DFT results

According to GW (G0W0 from PBE), rock-salt AgCl in Fm-3m (-3% biaxial strain in the (111) plane) has a calculated smallest direct gap of 4.458 eV. Experiment gives unstrained AgCl (Fm-3m) a smallest direct gap of 5.1 eV (roughly, at an unstated temperature, from the absorption edge).
At the PBE0 level, normal spinel magnesium orthostannate shows a calculated smallest direct gap of 4.252 eV.
According to PBE+D3(BJ), hexagonal MoWO<sub>4</sub> in P-6m2 (+1% uniaxial strain along [1-100]) has a calculated smallest direct gap of 1.184 eV.
According to GW (G0W0 from PBE), SiC7 in P-43m (+1% biaxial strain in the (001) plane) has a calculated smallest direct gap of 3.748 eV.
According to PBE0+D3(BJ), beta-trisilicon tetranitride has a calculated smallest direct gap of 6.681 eV. Experiment gives Si3N4 (cubic spinel, Fd-3m) a band gap of 4.8 eV (powder, soft X-ray absorption and emission spectroscopy).
At the HSE06@PBE level, monoclinic GeSi<sub>2</sub>O<sub>6</sub> in C2 (-0.8% uniaxial strain along [001]) shows a calculated smallest direct gap of 6.691 eV.
According to HSE06@PBE, monoclinic In<sub>6</sub>Se<sub>7</sub> in P2<sub>1</sub>/m (remark: doubtful: the step to a band edge, which was taken from another method's bands, may not hold here) has a calculated smallest direct gap of 0.563 eV. Experimentally, In6Se7 (P21/m) has a smallest direct gap of 0.77 eV (300 K, microthermoreflectance).
According to GGA-PBEsol, monoclinic SnSi<sub>2</sub>O<sub>6</sub> in C2 has a calculated smallest direct gap of 3.519 eV.
At the HSE06@PBE level, InAsO4 in P3121 (on the lattice of InPO4) shows a calculated smallest direct gap of 4.221 eV.
At the GGA-PBE level, trigonal Y<sub>2</sub>O<sub>2</sub>Se (yttrium oxyselenide) in P-3m1 (+2% uniaxial strain along [0001]) shows a calculated smallest direct gap of 2.320 eV.
According to PBE+D3(BJ), NaBH8O7 in P-1 (+2% biaxial strain in the (001) plane) has a calculated smallest direct gap of 3.961 eV.
According to RPBE, monoclinic InScN<sub>2</sub> in C2/m (+2% biaxial strain in the (001) plane) has a calculated smallest direct gap of 2.047 eV.